Simulation summary

BiCrBr6 (space group C2) / LDA (VWN) / conduction-band effective mass 1.68 m₀
ordered Cs0.5Rb0.5O (space group C2), C2 ordered phase, 62% dissimilar pairs / HSE06 / ΔEf -0.99 eV per atom
Ta4SnC2As (space group P-6m2) / HSE12s / D(E) averaged from about 0.2 eV below to about 0.2 eV above EF 0.322 states/eV per atom
L12 TiPd3, -3.6% strain along [111], no Poisson relaxation / HSE12s / D(E) averaged from about 0.2 eV below to about 0.2 eV above EF 0.234 states/eV per atom / mean Fermi speed 5.370 10⁵ m/s
C8H18N2O4 (space group C2/m), at p = 4 GPa / r2SCAN+D3(BJ) / calculated smallest direct gap 5.139 eV
Ga4Al2As3Sb3 (space group P3m1) / SG4 / second-order elastic constant C44 28.96 GPa / isotropic Poisson ratio (VRH) 0.275 / HV (empirical estimate) 4.820 GPa / longitudinal sound speed in the polycrystalline material 4.540 km s⁻¹ / polycrystalline shear wave velocity 2.530 km s⁻¹ / θD from elastic constants 284.6 K
ordered GeSe0.5Te0.5 (space group Pm) / TPSS (remark: doubtful: it includes the strain energy of another functional's geometry) / energy per atom referenced to the R3m-ordered phase with 40% unlike pairs 3.921 meV/atom
MgSc2HfO6 (space group R3) / HSE06 / conduction-band effective mass 1.91 m₀
ZrRh4Ga3 (space group R-3m) / WC / D(E) averaged from about 0.2 eV below to about 0.2 eV above EF 0.576 states/eV per atom
Nb2Sn2S7Se (space group P3m1) / r2SCAN+rVV10 / ΔEf -0.86 eV per atom
KPtAu3C6N6 (space group P312) / r2SCAN+rVV10 (remark: doubtful: a missing or small moment may come from starting with too little spin, or none) / D(E) averaged from about 0.4 eV below to about 0.4 eV above EF 0.331 states/eV per atom
CrO2 (space group R3m), fixed MoO2 cell / r2SCAN+D3(BJ) (remark: doubtful: the result may have an error that comes from the set-up or the analysis) / bulk modulus B 42 GPa; vs expt.: CrO2 (P42/mnm): bulk modulus = 235 GPa (powder, high-pressure X-ray diffraction)
Y3Pd2Al7 (space group R-3m), [0001] axis strained uniaxially by -1% / r2SCAN / unit-cell parameter a 5.499 Å / c 25.70 Å / mass density 4.948 g/cm3 / average nearest-neighbor distance ⟨dNN⟩ 2.736 Å / shortest Pd–neighbor distance in the first coordination shell 2.559 Å / first-shell Pd bond distance (max.) 2.610 Å
ZnAu5P (space group P4/mmm) / PET-OMat-S (machine-learned potential) / volume 17.9 A^3/atom
V5Se4 (space group I4/m), under biaxial strain of +1.5% in the (001) plane / r2SCAN (remark: doubtful: the average over energy may be far from the value at the Fermi level itself, and can even change the other way) / D(E) averaged from about 0.2 eV below to about 0.2 eV above EF 0.682 states/eV per atom
NaAgF3 (space group Pm-3m) / SevenNet-0 (machine-learned potential) / shear modulus (VRH average) 8.52 GPa / Young's modulus E in the Hill approximation 24.28 GPa / highest Gamma-point phonon wavenumber of the calculated cell 405.9 cm^-1 / isotropic Poisson ratio (VRH) 0.425 / longitudinal sound speed in the polycrystalline material 4.141 km s⁻¹ / polycrystalline shear wave velocity 1.497 km s⁻¹
In2Al4P3Sb3 (space group P3m1), under biaxial strain of -3% in the (0001) plane / SG4 / strain energy 17.99 meV/atom / avg. in-plane stress (+ = tension) -3.820 GPa
In5GaN3Sb3 (space group P3m1) / HSE12 / calculated band gap Eg 0.00 eV
NbGe2 (space group I4/mmm), under biaxial strain of +1.5% in the (001) plane, other dimensions fixed / r2SCAN / D(E) averaged from about 0.2 eV below to about 0.2 eV above EF 0.309 states/eV per atom / mean Fermi speed 7.227 10⁵ m/s / strain energy 8.041 meV/atom / avg. in-plane stress (+ = tension) 5.046 GPa
Ti3GaC (space group Pm-3m) / TPSS / D(E) averaged from about 0.2 eV below to about 0.2 eV above EF 0.613 states/eV per atom
La3TaS7 (space group Cmcm), under biaxial strain of +3% in the (001) plane / HSE06 / calculated smallest direct gap 1.943 eV / strain energy 16.95 meV/atom / avg. in-plane stress (+ = tension) 3.673 GPa
Fe3CuSi4 (space group R3) / PET-OMat-S (machine-learned potential) (remark: without LO-TO splitting) / highest optical phonon frequency at Γ 443 cm^-1
Cs2AgRhCl6 (space group Fm-3m) / SCAN / hole eff. mass (directional harmonic avg.) 3.327 m₀
Sb2AsS2 (space group C2/m), under biaxial strain of +2.25% in the (001) plane / r2SCAN+D3(BJ) / volume 25.1 A^3/atom; vs expt.: unstrained Sb2AsS2 (C2/m): volume = 24.04 Å³/atom (diffraction)
WTiMoS6 (space group P3m1) / r2SCAN+rVV10 / D(E) averaged from about 0.2 eV below to about 0.2 eV above EF 0.179 states/eV per atom
BiFeO3 (space group P4mm) / r2SCAN+rVV10 / magnetic moment per atom 0.00 Bohr magnetons per atom; vs expt.: BiFeO3 (perovskite): saturation moment per atom = 0.01 μB (in a saturating field, 5 K, weak ferromagnetism of canted antiferromagnet, epitaxial film, SQUID magnetometry)
HfPt2Ni (space group I4/mmm) / HISS / D(E) averaged from about 0.2 eV below to about 0.2 eV above EF 0.274 states/eV per atom / mean Fermi speed 6.871 10⁵ m/s
eriochalcite (H4CuO2Cl2), at p = 7.5 GPa / HSE06+D3(BJ) / calculated band gap Eg 3.16 eV
Nb4Ag3Au5 (space group I4mm) / MACE-MPA-0 (machine-learned potential) / second-order elastic constant C11 147.6 GPa / second-order elastic constant C12 153.5 GPa / second-order elastic constant C13 107.2 GPa / second-order elastic constant C33 169.9 GPa / second-order elastic constant C44 45.49 GPa
TaSi2 (space group C2/m) / PBEsol / D(E) averaged from about 0.2 eV below to about 0.2 eV above EF 0.520 states/eV per atom
ordered Hf3Te0.75S0.25 (space group P1), under biaxial strain of +3.6% in the (001) plane, other dimensions fixed / r2SCAN (remark: doubtful) / strain energy 44.55 meV/atom
MgZn3Hg2S6 (space group P1) / HSE06 / bulk modulus B 66 GPa